Calculations on an Au₂Ag₃(107) slab (I4/mmm, #139) with r²SCAN+rVV10 yield a surface energy of 1.29 J/m².
With r2SCAN, we obtain for Ca₂OBr₂ (P2₁/c, #14) an energy of formation of -2.65 eV per atom.
Calculations on β-gallium sesquiselenide (Cc, #9) with r²SCANh, of the electrons alone, at long wavelengths yield a birefringence of 0.064 and a refractive index of 2.561. In experiments on Ga2Se3 (F-43m), the refractive index is 2.7 (Wemple-DiDomenico fit to the index from reflectance below the gap).
With r2SCAN, we obtain for an ordered In₀.₂₅Al₀.₇₅P(110) slab (Pmn2₁, #31) a surface energy of 0.87 J/m².